Calculated properties

WO2 (space group Cmcm) by DFT (PBE) => computed electronic band gap 0.00 eV
In2AsSb (space group P3m1), +3% (0001) biaxial strain by hybrid DFT (HSE06) => computed electronic band gap 0.00 eV; vs observed: InAs0.50Sb0.50 (alloy, zinc blende, F-43m): band gap = 0.11 eV (film, 5 K, magneto-infrared transmission)
TaSbO5 (space group Pm) by HSE06+D3(BJ) => computed electronic band gap 3.02 eV
HfSiO4 (space group F-43m), on the lattice of TiSiO4 by PBEsol0 => computed electronic band gap 7.25 eV; vs observed: unstrained HfSiO4 (amorphous): band gap = 6.0 eV